First-principles data

As1 Ga1 In1 P1 [P-4m2], (001) biaxial strain, ε = -0.75%; LAK; hole effective mass (harmonic mean over directions): 0.162 m₀; E(ε) − E(0): 1.036 meV/atom; mean in-plane stress σ∥ (positive = tensile): -0.656 GPa
pyrochlore Y2Mn2O7; GGA-PBEsol; hole effective mass (harmonic mean over directions): 1.991 m₀; shear modulus (VRH average): 114.5 GPa; Hill-averaged Young's modulus: 290.8 GPa; c11: 355.9 GPa; c12: 137.5 GPa; c44: 118.2 GPa
Ge1 O6 Si2 [C2]; GGA-PBEsol (remark: doubtful); hole effective mass (harmonic mean over directions): 3.354 m₀
chalcopyrite AgGaSe2 [I-42d]; DFT-LDA (remark: doubtful: the gap is so narrow that the bands may be inverted); hole effective mass (harmonic mean over directions): 0.096 m₀
La2 Nb1 O8 Ta1 [P2], at the lattice parameters of Lu2TaNbO8; GGA-PBEsol; hole effective mass (harmonic mean over directions): 1.152 m₀
Al1 B4 P5 [Cm]; PBE+D3(BJ) (remark: doubtful); hole effective mass (harmonic mean over directions): 0.349 m₀
InAl3N4 [Cm], +3% uniaxial strain along [010], other dimensions held; LAK; hole effective mass (harmonic mean over directions): 1.428 m₀
Ge2 O5 Y2 [P-3m1]; rev-vdW-DF2; hole effective mass (harmonic mean over directions): 1.619 m₀
Al1 Ga2 O6 Sc1 [R3]; r²SCAN (remark: doubtful); hole effective mass (harmonic mean over directions): 1.855 m₀
Ga2 In1 O6 Y1 [P-3m1]; GGA-PBEsol; hole effective mass (harmonic mean over directions): 1.957 m₀
rock-salt CsCl [Fm-3m]; r²SCAN (remark: doubtful); hole effective mass (harmonic mean over directions): 2.116 m₀
Lu1 O8 Sc1 Ta2 [P2], under uniaxial strain of +1.5% in the [001] direction; GGA-PBEsol; hole effective mass (harmonic mean over directions): 2.401 m₀
α-GeS, (100) biaxial strain, ε = -0.5%; DFT-LDA; hole effective mass (harmonic mean over directions): 0.479 m₀ [measured: unstrained GeS (orthorhombic layered, Pnma): hole mass 2.44 m_e (along c, 77 K, ARPES)]
S3 Se1 Sn4 [Imm2], at the lattice parameters of Pb4S3Se; rev-vdW-DF2; hole effective mass (harmonic mean over directions): 0.159 m₀
Ge2 Hf1 O8 Zr1 [Amm2]; GGA-PBE (remark: doubtful); hole effective mass (harmonic mean over directions): 1.535 m₀
Mo2 Se1 Te3 [P-6m2], (0001) biaxial strain, ε = -2%; DFT-LDA (remark: doubtful: the gap is so narrow that the bands may be inverted); hole effective mass (harmonic mean over directions): 0.962 m₀
Ge1 O4 Pb1 Rb2 [C2], at the lattice parameters of Cs2PbGeO4; r²SCAN (remark: doubtful); hole effective mass (harmonic mean over directions): 5.804 m₀
Mo1 O4 W1 [P-6m2]; DFT-LDA; hole effective mass (harmonic mean over directions): 0.486 m₀
Ga5 In1 N6 [Cm], uniaxial strain ∥ [001]: +3%, transverse dimensions constant; r²SCAN; hole effective mass (harmonic mean over directions): 0.417 m₀; E(ε) − E(0): 11.49 meV/atom; uniaxial stress (+ tensile, − compressive): 10.21 GPa
GaTe, sheet; DFT-LDA (remark: doubtful); hole effective mass (harmonic mean over directions): 2.187 m₀
Mg1 O3 Sn2, two-dimensional crystal; GGA-PBE (remark: doubtful); hole effective mass (harmonic mean over directions): 7.130 m₀
Ge2 Si3 [R3m]; GGA-PBEsol; hole effective mass (harmonic mean over directions): 0.148 m₀
Ba1 O6 Sr1 Zr2 [P4/mmm], under 6 GPa; DFT-LDA (remark: doubtful); hole effective mass (harmonic mean over directions): 1.151 m₀
Ge1 O4 Si1 [P-6m2], under 2 GPa; GGA-PBEsol (remark: doubtful); hole effective mass (harmonic mean over directions): 1.800 m₀
SnSi4C5 [P3m1], -1% uniaxial strain along [1-100]; GFN1-xTB (tight binding); hole effective mass (harmonic mean over directions): 1.117 m₀; E(ε) − E(0): 1.264 meV/atom; uniaxial stress (+ tensile, − compressive): -3.490 GPa
Ga2 S1 Se1, two-dimensional crystal, +3% in-plane biaxial strain; PBE+SOC (remark: doubtful); hole effective mass (harmonic mean over directions): 2.411 m₀
Al1 Ba2 Nb1 O6 [Fm-3m]; GGA-PBEsol; hole effective mass (harmonic mean over directions): 1.119 m₀; shear modulus (VRH average): 103.9 GPa; Hill-averaged Young's modulus: 259.5 GPa; Poisson's ratio (Voigt–Reuss–Hill average): 0.249; polycrystalline P-wave velocity: 6.938 km/s
HfSnSi2O8 [I-4m2]; DFT-LDA; hole effective mass (harmonic mean over directions): 2.336 m₀
Mo1 S2, two-dimensional crystal; GGA-PBEsol (remark: doubtful); hole effective mass (harmonic mean over directions): 3.079 m₀
cubic LaAlO3 [Pm-3m], -1.5% uniaxial strain along [110]; GGA-PBE (remark: doubtful); hole effective mass (harmonic mean over directions): 0.922 m₀
Cd1 Se1 Te1 Zn1 [Pmm2], under uniaxial strain of +1% in the [010] direction; GLLB-SC; hole effective mass (harmonic mean over directions): 0.227 m₀
Ge1 Si3 [P-3m1]; GGA-PBE; hole effective mass (harmonic mean over directions): 0.195 m₀